Relaxed structures from a DFT study of ZnO (P63mc) with Mo on 1.39% of the Zn sites (5.9×10²⁰ cm⁻³); periodic array of neutral dopants, at the undoped r2SCAN lattice

They can include metastable forms, forms that only their symmetry keeps from distorting, and reference structures, such as a clean host or a free molecule. Many lattices were held, and may come from another functional.

A doped cell (1 Mo, 72 O and 71 Zn atoms, net moment 2 μB), relaxed in r2SCAN on the undoped crystal's lattice:
144
Lattice="-9.7064 -5.604 0 -9.7064 5.604 0 0 0 -15.6349" pbc="T T T"
Zn -13.018 -3.661 -15.599
Zn -9.63 -3.661 -15.599
Zn -6.476 -3.739 -15.628
Zn -17.692 -0.905 -15.599
Zn -14.56 -0.934 -15.63
Zn -11.324 -0.928 -15.628
Zn -8.089 -0.934 -15.63
Zn -4.956 -0.905 -15.599
Zn -12.968 1.765 -15.599
Zn -9.68 1.765 -15.599
Zn -6.465 1.865 -15.628
O -1.618 -0.934 -13.951
O -9.706 -3.743 -13.655
O -6.471 -3.736 -13.661
O -14.56 -0.934 -13.661
O -11.324 -0.934 -13.661
O -8.089 -0.934 -13.661
O -4.848 -0.93 -13.655
O -12.936 1.871 -13.655
O -9.712 1.871 -13.655
O -6.471 1.868 -13.661
O -3.236 1.861 -13.655
O -8.094 4.674 -13.655
Zn -3.225 -1.862 -13.056
Zn -1.618 0.921 -13.056
Zn -9.717 3.742 -13.056
Zn -8.081 -4.665 -12.998
Zn -12.941 -1.863 -13.009
Zn -9.707 -1.863 -13.009
Zn -6.475 -1.871 -13.009
Zn -14.564 0.932 -13.009
Zn -11.324 0.925 -12.998
Zn -8.084 0.932 -13.009
Zn -4.861 0.939 -12.998
Zn -6.467 3.733 -13.009
O -3.21 -1.853 -11.097
O -1.618 0.905 -11.097
O -9.732 3.751 -11.097
O -8.095 -4.674 -11.036
O -12.94 -1.877 -11.044
O -9.708 -1.877 -11.044
O -6.462 -1.865 -11.044
O -14.553 0.94 -11.044
O -11.324 0.941 -11.036
O -8.096 0.94 -11.044
O -4.847 0.93 -11.036
O -6.48 3.739 -11.044
Zn -9.724 -3.747 -10.417
Zn -6.473 -3.737 -10.42
Zn -14.56 -0.934 -10.424
Zn -11.324 -0.932 -10.42
Zn -8.089 -0.934 -10.424
Zn -4.835 -0.943 -10.417
Zn -1.618 -0.934 -10.379
Zn -12.941 1.889 -10.417
Zn -9.708 1.889 -10.417
Zn -6.469 1.867 -10.42
Zn -3.218 1.857 -10.417
Zn -8.107 4.661 -10.417
O -14.56 -0.934 -8.45
O -8.089 -0.934 -8.45
O -9.725 -3.747 -8.438
O -6.475 -3.738 -8.448
O -11.324 -0.929 -8.448
O -4.834 -0.945 -8.438
O -1.618 -0.934 -8.407
O -12.942 1.89 -8.438
O -9.707 1.89 -8.438
O -6.467 1.866 -8.448
O -3.217 1.857 -8.438
O -8.108 4.659 -8.438
Zn -8.092 -4.672 -7.838
Zn -12.941 -1.869 -7.839
Zn -9.707 -1.869 -7.839
Zn -6.469 -1.868 -7.839
Zn -3.231 -1.865 -7.767
Zn -14.559 0.935 -7.839
Zn -11.324 0.938 -7.838
Zn -8.089 0.935 -7.839
Zn -4.85 0.932 -7.838
Zn -1.618 0.929 -7.767
Zn -9.711 3.739 -7.767
Zn -6.472 3.736 -7.839
O -8.084 -4.667 -5.854
O -12.941 -1.868 -5.856
O -9.707 -1.868 -5.856
O -6.471 -1.869 -5.856
O -14.56 0.934 -5.856
O -11.324 0.929 -5.854
O -8.088 0.934 -5.856
O -4.858 0.937 -5.854
O -6.471 3.735 -5.856
O -3.218 -1.858 -5.757
O -1.618 0.914 -5.757
O -9.724 3.746 -5.757
Zn -9.68 -3.72 -5.238
Zn -6.465 -3.733 -5.241
Zn -17.768 -0.919 -5.238
Zn -14.56 -0.934 -5.248
Zn -11.324 -0.941 -5.241
Zn -8.089 -0.934 -5.248
Zn -4.88 -0.919 -5.238
Zn -12.943 1.838 -5.238
Zn -9.706 1.838 -5.238
Zn -6.477 1.871 -5.241
Zn -3.262 1.884 -5.238
Zn -1.618 -0.934 -5.149
O -6.465 -3.733 -3.255
O -14.56 -0.934 -3.263
O -11.324 -0.94 -3.255
O -8.089 -0.934 -3.263
O -6.476 1.871 -3.255
O -12.969 -3.719 -3.243
O -9.679 -3.719 -3.243
O -17.766 -0.919 -3.243
O -4.882 -0.919 -3.243
O -12.943 1.836 -3.243
O -9.705 1.836 -3.243
O -1.618 -0.934 -2.827
Zn -11.324 -4.554 -2.72
Zn -3.336 -1.926 -2.72
Zn -9.606 3.678 -2.72
Zn -8.07 -4.659 -2.622
Zn -16.152 -1.876 -2.632
Zn -6.496 -1.876 -2.632
Zn -12.948 -1.842 -2.632
Zn -9.7 -1.842 -2.632
Zn -14.579 0.916 -2.632
Zn -11.324 0.912 -2.622
Zn -8.069 0.916 -2.632
Zn -4.872 0.945 -2.622
O -8.106 -4.68 -0.638
O -11.324 -4.633 -0.617
O -12.936 -1.851 -0.649
O -9.712 -1.851 -0.649
O -6.483 -1.882 -0.649
O -3.267 -1.886 -0.617
O -14.577 0.931 -0.649
O -8.071 0.931 -0.649
O -4.836 0.924 -0.638
O -11.324 0.954 -0.638
O -9.675 3.718 -0.617
O -6.459 3.722 -0.649
Mo -1.618 -0.934 -0.363

A doped cell (1 Mo, 72 O and 71 Zn atoms), relaxed in r2SCAN on the undoped crystal's lattice:
144
Lattice="-9.7064 -5.604 0 -9.7064 5.604 0 0 0 -15.6349" pbc="T T T"
Zn -13.007 -3.668 -15.603
Zn -9.641 -3.668 -15.603
Zn -6.478 -3.74 -15.629
Zn -17.703 -0.912 -15.603
Zn -14.56 -0.934 -15.63
Zn -11.324 -0.926 -15.629
Zn -8.089 -0.934 -15.63
Zn -4.945 -0.912 -15.603
Zn -12.968 1.777 -15.603
Zn -9.68 1.777 -15.603
Zn -6.464 1.864 -15.629
O -1.618 -0.934 -13.912
O -9.706 -3.742 -13.654
O -6.472 -3.736 -13.66
O -14.56 -0.934 -13.66
O -11.324 -0.933 -13.66
O -8.089 -0.934 -13.66
O -4.849 -0.931 -13.654
O -12.937 1.871 -13.654
O -9.711 1.871 -13.654
O -6.47 1.868 -13.66
O -3.236 1.862 -13.654
O -8.093 4.673 -13.654
Zn -3.227 -1.863 -13.051
Zn -1.618 0.925 -13.051
Zn -9.714 3.741 -13.051
Zn -8.082 -4.666 -13.001
Zn -12.941 -1.863 -13.011
Zn -9.708 -1.863 -13.011
Zn -6.474 -1.871 -13.011
Zn -14.564 0.933 -13.011
Zn -11.324 0.926 -13.001
Zn -8.084 0.933 -13.011
Zn -4.86 0.938 -13.001
Zn -6.467 3.733 -13.011
O -3.214 -1.855 -11.089
O -1.618 0.909 -11.089
O -9.728 3.749 -11.089
O -8.094 -4.673 -11.037
O -12.94 -1.876 -11.044
O -9.708 -1.876 -11.044
O -6.463 -1.866 -11.044
O -14.554 0.939 -11.044
O -11.324 0.94 -11.037
O -8.095 0.939 -11.044
O -4.848 0.931 -11.037
O -6.479 3.738 -11.044
Zn -9.721 -3.746 -10.417
Zn -6.473 -3.737 -10.419
Zn -14.56 -0.934 -10.423
Zn -11.324 -0.932 -10.419
Zn -8.089 -0.934 -10.423
Zn -4.837 -0.942 -10.417
Zn -1.618 -0.934 -10.384
Zn -12.941 1.886 -10.417
Zn -9.708 1.886 -10.417
Zn -6.469 1.867 -10.419
Zn -3.22 1.858 -10.417
Zn -8.105 4.662 -10.417
O -9.723 -3.746 -8.439
O -6.475 -3.738 -8.446
O -14.56 -0.934 -8.448
O -11.324 -0.93 -8.446
O -8.089 -0.934 -8.448
O -4.836 -0.944 -8.439
O -1.618 -0.934 -8.416
O -12.942 1.888 -8.439
O -9.707 1.888 -8.439
O -6.467 1.866 -8.446
O -3.219 1.858 -8.439
O -8.106 4.66 -8.439
Zn -8.092 -4.672 -7.834
Zn -12.941 -1.87 -7.835
Zn -9.707 -1.87 -7.835
Zn -6.469 -1.868 -7.835
Zn -3.229 -1.864 -7.771
Zn -14.559 0.936 -7.835
Zn -11.324 0.938 -7.834
Zn -8.09 0.936 -7.835
Zn -4.85 0.932 -7.834
Zn -1.618 0.926 -7.771
Zn -9.713 3.74 -7.771
Zn -6.473 3.736 -7.835
O -8.085 -4.668 -5.852
O -12.941 -1.868 -5.854
O -9.707 -1.868 -5.854
O -6.47 -1.869 -5.854
O -14.56 0.935 -5.854
O -11.324 0.93 -5.852
O -8.088 0.935 -5.854
O -4.857 0.936 -5.852
O -6.471 3.735 -5.854
O -3.218 -1.858 -5.772
O -1.618 0.914 -5.772
O -9.724 3.746 -5.772
Zn -9.686 -3.724 -5.236
Zn -6.466 -3.733 -5.236
Zn -17.775 -0.923 -5.236
Zn -14.56 -0.934 -5.243
Zn -11.324 -0.939 -5.236
Zn -8.089 -0.934 -5.243
Zn -4.874 -0.923 -5.236
Zn -12.942 1.845 -5.236
Zn -9.706 1.845 -5.236
Zn -6.475 1.871 -5.236
Zn -3.256 1.88 -5.236
Zn -1.618 -0.934 -5.124
O -6.468 -3.734 -3.251
O -14.56 -0.934 -3.26
O -11.324 -0.937 -3.251
O -8.089 -0.934 -3.26
O -6.474 1.87 -3.251
O -12.965 -3.72 -3.242
O -9.683 -3.72 -3.242
O -17.77 -0.922 -3.242
O -4.878 -0.922 -3.242
O -12.944 1.84 -3.242
O -9.704 1.84 -3.242
O -1.618 -0.934 -2.983
Zn -11.324 -4.573 -2.707
Zn -3.32 -1.917 -2.707
Zn -9.622 3.687 -2.707
Zn -8.074 -4.662 -2.619
Zn -16.155 -1.875 -2.63
Zn -6.493 -1.875 -2.63
Zn -12.947 -1.845 -2.63
Zn -9.701 -1.845 -2.63
Zn -14.577 0.918 -2.63
Zn -11.324 0.917 -2.619
Zn -8.072 0.918 -2.63
Zn -4.868 0.942 -2.619
O -8.106 -4.68 -0.635
O -11.324 -4.623 -0.629
O -12.937 -1.85 -0.646
O -9.712 -1.85 -0.646
O -6.484 -1.881 -0.646
O -3.276 -1.891 -0.629
O -14.577 0.93 -0.646
O -8.071 0.93 -0.646
O -4.836 0.924 -0.635
O -11.324 0.954 -0.635
O -9.666 3.713 -0.629
O -6.458 3.723 -0.646
Mo -1.618 -0.934 -0.325
